Simulation summary

compound	space group	case	functional	remark	result	observed
La₂O₅Sr₂	#64	p-type carriers	HSE06 + spin-orbit coupling	-	thermoelectric power at 300 K and a carrier density of 1e+18 cm⁻³ 634 μV/K; thermoelectric power at 300 K and a carrier density of 1e+19 cm⁻³ 436 μV/K; thermoelectric power at 300 K and a carrier density of 1e+20 cm⁻³ 244 μV/K; thermoelectric power at 300 K and a carrier density of 1e+21 cm⁻³ 99 μV/K	-
cubic magnesium silicide	-	electrons in the conduction band	r2SCAN + spin-orbit coupling	The undoped crystal's own electrons and holes change the coefficient by 10 μV/K or more up to 10¹⁹ per cm³ at 600 K and up to 10¹⁹ at 900 K, and the second set's often at heavier doping and lower temperature too. Those values hang on the gap, and on giving electrons and holes the same relaxation time. r2SCAN usually makes a gap too narrow. HSE06 gives these bands a gap of 0.55 eV	thermoelectric power at 900 K and a carrier density of 1e+18 cm⁻³ -44 μV/K; thermoelectric power at 900 K and a carrier density of 1e+19 cm⁻³ -190 μV/K; thermoelectric power at 900 K and a carrier density of 1e+20 cm⁻³ -236 μV/K; thermoelectric power at 900 K and a carrier density of 1e+21 cm⁻³ -112 μV/K	-
GaMgO₄Rh	#74	-	r2SCAN + spin-orbit coupling	The undoped crystal's own electrons and holes change the coefficient by 10 μV/K or more up to 10¹⁸ per cm³ at 900 K, and the second set's often at heavier doping and lower temperature too. Those values hang on the gap, and on giving electrons and holes the same relaxation time. r2SCAN usually makes a gap too narrow. HSE06 gives these bands a gap of 2.60 eV	undoped Seebeck coefficient at 600 K in the density-of-states scattering model -885 μV/K; undoped Seebeck coefficient at 900 K in the density-of-states scattering model -600 μV/K	-
orpiment (arsenic trisulfide)	#14	electrons in the conduction band	HSE06 + spin-orbit coupling	-	thermoelectric power at 300 K and a carrier density of 1e+18 cm⁻³ -645 μV/K; thermoelectric power at 300 K and a carrier density of 1e+19 cm⁻³ -447 μV/K; thermoelectric power at 300 K and a carrier density of 1e+20 cm⁻³ -250 μV/K; thermoelectric power at 300 K and a carrier density of 1e+21 cm⁻³ -74 μV/K	-
IrSbSe	#29	-	r2SCAN + spin-orbit coupling	The undoped crystal's own electrons and holes change the coefficient by 10 μV/K or more up to 10¹⁸ per cm³ at 900 K, and the second set's often at heavier doping and lower temperature too. Those values hang on the gap, and on giving electrons and holes the same relaxation time. r2SCAN usually makes a gap too narrow. HSE06 gives these bands a gap of 1.55 eV	intrinsic a-axis conductivity normalised by the relaxation time τ at 600 K 0.00017 ×10¹⁸ per Ω m s; intrinsic a-axis conductivity normalised by the relaxation time τ at 900 K 0.012 ×10¹⁸ per Ω m s; ratio of b-axis electrical conductivity to relaxation time at 600 K without doping 0.00017 ×10¹⁸ per Ω m s; ratio of b-axis electrical conductivity to relaxation time at 900 K without doping 0.011 ×10¹⁸ per Ω m s; intrinsic electrical conductivity in the c direction divided by the relaxation time at 600 K 0.00017 ×10¹⁸ per Ω m s; intrinsic electrical conductivity in the c direction divided by the relaxation time at 900 K 0.011 ×10¹⁸ per Ω m s	-
CoO₇P₂Zn	#14	-	HSE06	-	ion-clamped dielectric constant 2.92; index of refraction 1.71; n_max − n_min 0.027; reflectance in the transparent region below the gap 0.069; electronic polarizability 11.3 Å³ per formula unit	-
Ga₂O₅Ti	#63	p-type carriers	r2SCAN + spin-orbit coupling	-	thermoelectric power at 300 K and a carrier density of 1e+18 cm⁻³ 658 μV/K; thermoelectric power at 300 K and a carrier density of 1e+19 cm⁻³ 459 μV/K; thermoelectric power at 300 K and a carrier density of 1e+20 cm⁻³ 264 μV/K; thermoelectric power at 300 K and a carrier density of 1e+21 cm⁻³ 94 μV/K	-
PtAuF6	P-1	-	r²SCAN	-	mean atomic volume 14.0 Å3/atom	-
GaLaO₆Te	#163	-	r²SCAN	-	formation enthalpy -2.24 eV atom⁻¹	-
FH₃O₄PRb	#33	-	r²SCAN	without LO-TO splitting	highest phonon wavenumber at q = 0 (without LO–TO splitting) 2853 cm⁻¹	-
AgMgO₄P	#82	-	r²SCAN	without LO-TO splitting	highest phonon wavenumber at q = 0 (without LO–TO splitting) 1038 cm⁻¹	-
HgSe₄SnTl₂	#121	-	r2SCAN and r2SCAN+rVV10	signs depend on the cell's orientation	electronic part of the linear electro-optic coefficient r63 1.07 pm/V; electronic part of the linear electro-optic coefficient r41 0.92 pm/V	-
AlB₁₂C₂	#8	-	r2SCAN and HSE06	signs depend on the cell's orientation	piezoelectric strain tensor component d31 0.5 pC/N; piezoelectric strain tensor component d32 -0.3 pC/N; piezoelectric strain tensor component d33 -0.7 pC/N; piezoelectric strain tensor component d35 2.9 pC/N	-
B₆Ga₄O₁₅	#146	T = 600 K	r²SCAN	-	size of cubic forces relative to harmonic forces in per cent for classical thermal motion 18; percent 4-phonon contribution to τ⁻¹ of heat-carrying phonons 10; percentage contribution of tunneling to thermal conductivity 17	-
Sc2Se3	Fddd	-	HSE06 + spin-orbit coupling	-	intrinsic carrier conc. (T = 600 K) 2e+14 per cm³; intrinsic carrier conc. (T = 900 K) 2.7e+16 per cm³	-
B₄Ca₂Rh₅	#69	-	r²SCAN	-	intraband plasma frequency Ωp 3.5 eV; root-mean-square Fermi velocity 0.40 ×10⁶ m/s; D(EF) including both spins 0.41 per eV per atom; electron–phonon coupling constant λ 0.70; transport e-ph coupling strength (λtr) 0.60; phonon energy ħω where cumulative λtr(ω) reaches λtr/2 23 meV	-
Ca₂CrO₆Sb	#14	-	r2SCAN+U and HSE06	-	frequency of the strongest IR mode 630 cm⁻¹; IIR of the strongest band 1005 km/mol; infrared intensity sum 8435 km/mol; wavenumber of the highest-lying longitudinal polar phonon 766 cm⁻¹	-
Cs₂S₁₀Sb₂Sn₃	#14	-	r2SCAN+rVV10	-	Cs-projected ⟨ωph⟩ 56 cm⁻¹; Sn-projected ⟨ωph⟩ 136 cm⁻¹; Sb-projected ⟨ωph⟩ 118 cm⁻¹; S-projected ⟨ωph⟩ 225 cm⁻¹	-
C₆H₁₀CdCl₄N₂	#14	p-type carriers	HSE06 + spin-orbit coupling	-	peak τ-scaled power factor σS²/τ at 300 K 6.6 ×10¹⁰ W/(m K² s); peak τ-scaled power factor σS²/τ at 600 K 14 ×10¹⁰ W/(m K² s); peak τ-scaled power factor σS²/τ at 900 K 18 ×10¹⁰ W/(m K² s)	-
O₃SrV	#11	-	r2SCAN+U and HSE06	-	ion-clamped dielectric constant 3.54; ionic dielectric constant ε_ion 10.0; index of refraction 1.88; n_max − n_min 0.242; reflectance in the transparent region below the gap 0.094; electronic polarizability 8.29 Å³ per formula unit	-
Ni₄Sc₃Si₄	#71	-	r²SCAN	-	dν/dP of the highest-wavenumber mode 3.6 cm-1/GPa; mode Grüneisen parameter γ of the highest optical phonon 1.37; γ_min for phonon modes with ω ≥ 50 cm-1 1.3; K0 151 GPa	-
B₆Ba₇O₁₈Ti	#148	T = 300 K	r²SCAN	-	frequency at 50% cumulative lattice thermal conductivity 38 cm⁻¹; frequency at 90% cumulative lattice thermal conductivity 166 cm⁻¹	-
CuGeIrS₄	#74	electrons in the conduction band	r2SCAN + spin-orbit coupling	The undoped crystal's own electrons and holes change the coefficient by 10 μV/K or more up to 10¹⁸ per cm³ at 900 K, and the second set's often at heavier doping and lower temperature too. Those values hang on the gap, and on giving electrons and holes the same relaxation time. r2SCAN usually makes a gap too narrow. HSE06 gives these bands a gap of 1.37 eV	thermoelectric power at 900 K and a carrier density of 1e+18 cm⁻³ -340 μV/K; thermoelectric power at 900 K and a carrier density of 1e+19 cm⁻³ -382 μV/K; thermoelectric power at 900 K and a carrier density of 1e+20 cm⁻³ -210 μV/K; thermoelectric power at 900 K and a carrier density of 1e+21 cm⁻³ -82 μV/K	-
NaInCr₂O₈·2H₂O	#12	-	r²SCAN	-	mean atomic volume 11.3 Å3/atom	volume 11.40 Å³/atom (293 K, diffraction)